Computed values

When Ag2 Ge1 Se2 Te2 Zn1 (No. 1) is calculated with HSE06 hybrid DFT, the calculated E_g (direct) is 1.08 eV and the calculated E_g (with SOC) is 0.96 eV.
We ran r2SCAN meta-GGA on Ba1 O6 Pb1 Ti2 (No. 38) and found that its calculated E_g (direct) is 2.27 eV.
We ran HSE06 hybrid DFT on Al1 As1 S1 Zn1 (No. 160) and found that its calculated E_g (direct) is 2.30 eV and its calculated E_g (with SOC) is 2.20 eV.
We ran r2SCAN meta-GGA on Al2 S5 Zn2 (No. 5) and found that its calculated E_g (direct) is 3.42 eV.
As measured, BaCa2Si3O9 (P-1) has a density of 3.67 g/cm³ (walstromite). We ran HSE06 hybrid DFT on walstromite (BaCa2Si3O9) and found that its calculated E_g (direct) is 6.50 eV, its calculated E_g (with SOC) is 6.50 eV, its mass per unit volume is 3.68 g/cm3 and its formation energy with respect to competing phases is 4 meV atom⁻¹.
When Cd4 Se5 Zn1 (No. 160) is calculated with HSE06 hybrid DFT, the calculated E_g (direct) is 1.57 eV and the calculated E_g (with SOC) is 1.43 eV.
We ran HSE06+D3 on As2 Bi4 S3 (No. 164) and found that its calculated E_g (direct) is 0.95 eV, its calculated E_g (with SOC) is 0.00 eV, its mass per unit volume is 7.99 g/cm3 and its formation energy with respect to competing phases is 69 meV atom⁻¹.
We ran HSE06 hybrid DFT on vacancy-ordered double perovskite rubidium hexachlorozirconate and found that its calculated E_g (direct) is 4.84 eV and its calculated E_g (with SOC) is 4.79 eV.
We ran HSE06 hybrid DFT on Cs2W(O2)4 (P21/c) and found that its calculated E_g (direct) is 4.25 eV.
When Mg1 S3 Zn2 (No. 9) is calculated with HSE06 hybrid DFT, the calculated E_g (direct) is 3.77 eV.
We ran HSE06 hybrid DFT on HoPtSb (F-43m) (remark: 4f levels left out) and found that its calculated E_g (direct) is 0.73 eV.
When Ag2 Ba1 F4 (No. 88) is calculated with HSE06 hybrid DFT, the calculated E_g (direct) is 3.40 eV and the calculated E_g (with SOC) is 3.36 eV.
When Ge2 O7 Sr1 Zr1 (No. 14) is calculated with HSE06 hybrid DFT, the calculated E_g (direct) is 5.78 eV, the calculated E_g (with SOC) is 5.78 eV, the mass per unit volume is 4.60 g/cm3 and the formation energy with respect to competing phases is -1 meV atom⁻¹.
When LiGaMo2O8 (P-1) is calculated with HSE06 hybrid DFT, the calculated E_g (direct) is 4.86 eV.
We ran r2SCAN+U on Ba3 O9 Ti4 (No. 5) and found that its calculated E_g (direct) is 0.90 eV.
We ran HSE06 hybrid DFT on Al5As3S3 (Pmm2) and found that its calculated E_g (direct) is 2.25 eV and its calculated E_g (with SOC) is 2.24 eV.
When BaTi4O9 (Pmmn) is calculated with HSE06 hybrid DFT, the calculated E_g (direct) is 4.68 eV.
When N3 Sr1 W1 (No. 14) is calculated with HSE06 hybrid DFT, the calculated E_g (direct) is 2.17 eV and the calculated E_g (with SOC) is 2.17 eV.
When As2 In2 Sr1 (No. 194) is calculated with HSE06 hybrid DFT, the calculated E_g (direct) is 0.27 eV.
In the lab, CdSiAs2 (I-42d) shows a band gap of 1.55 eV (chalcopyrite, at Γ) and a density of 5.12 g/cm³ (chalcopyrite, from lattice constants). We ran HSE06+D3 on chalcopyrite cadmium silicon arsenide and found that its calculated E_g (direct) is 1.69 eV, its mass per unit volume is 5.24 g/cm3 and its formation energy with respect to competing phases is -45 meV atom⁻¹.
When Dy1 Li1 O2 (No. 14) is calculated with HSE06 hybrid DFT (remark: 4f levels left out), the calculated E_g (direct) is 5.61 eV.
Measurements on ZnSe (F-43m) find a band gap of 2.67 eV (zincblende). We ran HSE06 hybrid DFT on cubic zinc selenide and found that its calculated E_g (direct) is 2.48 eV.
When Bi2 Ni1 O6 (No. 136) is calculated with HSE06 hybrid DFT, the calculated E_g (direct) is 0.49 eV.
When O4 Sn1 V1 (No. 65) is calculated with HSE06 hybrid DFT, the calculated E_g (direct) is 2.92 eV and the calculated E_g (with SOC) is 2.75 eV.
We ran HSE06 hybrid DFT on Hg1 S4 Zn3 (No. 121) and found that its calculated E_g (direct) is 2.42 eV and its calculated E_g (with SOC) is 2.40 eV.
Experiment gives SnTe (NaCl type, Fm-3m) a band gap of 0.3 eV. Experiment gives SnTe (rock salt) a band gap of 0.18 eV (300 K, direct). When tin(II) telluride (No. 160) is calculated with HSE06 hybrid DFT, the calculated E_g (direct) is 0.34 eV and the calculated E_g (with SOC) is 0.18 eV.
We ran r2SCAN+U on Ba1 Co1 Nd2 O5 (No. 71) (remark: 4f levels left out) and found that its calculated E_g (direct) is 2.22 eV and its calculated E_g (with SOC) is 2.22 eV.
When Cu1 Se2 Y1 (No. 14) is calculated with HSE06 hybrid DFT, the calculated E_g (direct) is 1.79 eV and the calculated E_g (with SOC) is 1.70 eV.
When Bi2 Mg1 Te4 (No. 166) is calculated with HSE06 hybrid DFT, the calculated E_g (direct) is 1.18 eV.
In experiments on Cu1 In2 Li1 Se4 (alloy, I-42d), the band gap is 1.5 eV. We ran HSE06 hybrid DFT on Cu1 In2 Li1 Se4 (No. 82) and found that its calculated E_g (direct) is 1.53 eV and its calculated E_g (with SOC) is 1.44 eV.
We ran HSEsol on orthorhombic lanthanum yttrium oxide (No. 62) and found that its calculated E_g (direct) is 6.31 eV, its mass per unit volume is 6.18 g/cm3 and its formation energy with respect to competing phases is 22 meV atom⁻¹.
We ran HSE06 hybrid DFT on O9 Pb3 Ti2 Zr1 (No. 25) and found that its calculated E_g (direct) is 3.62 eV and its calculated E_g (with SOC) is 3.24 eV.